{"compound": "BaCa(CO3)2", "space_group": "P321", "method": "r2SCAN", "bulk modulus [GPa]": 66, "expt.": "bulk modulus 60 GPa (alstonite, earlier experiment)"}
{"compound": "Mg7CoMo16O32", "space_group": "I-42m", "method": "r2SCAN+U", "bulk modulus [GPa]": 159}
{"compound": "Ca₅In₂As₆", "space_group": "Pbam, No. 55", "method": "r2SCAN", "bulk modulus [GPa]": 51}
{"compound": "TlBS₂", "space_group": "R-3m, No. 166", "method": "r2SCAN+rVV10", "bulk modulus [GPa]": 29}
{"compound": "RuSi2", "space_group": "Cmce", "method": "r2SCAN+rVV10", "bulk modulus [GPa]": 205}
{"compound": "ScCrC2", "space_group": "Pnma", "method": "r2SCAN", "bulk modulus [GPa]": 195}
{"compound": "cesium tetrafluoromanganate(II)", "space_group": "I4/mmm, No. 139", "method": "r2SCAN+U", "bulk modulus [GPa]": 38}
{"compound": "Hf₂CSb", "space_group": "P6₃/mmc, No. 194", "method": "r2SCAN", "bulk modulus [GPa]": 153}
{"compound": "MgAuGa", "space_group": "P-62m", "method": "r2SCAN+rVV10", "bulk modulus [GPa]": 91}
{"compound": "Sc₄ZrO", "space_group": "C2/c, No. 15", "method": "r2SCAN+rVV10", "bulk modulus [GPa]": 87}
{"compound": "Ca₂Pd₃Ga", "space_group": "R-3m, No. 166", "method": "r2SCAN", "bulk modulus [GPa]": 95}
{"compound": "Pd₅Au₇", "space_group": "C2/m, No. 12", "method": "r2SCAN", "bulk modulus [GPa]": 166}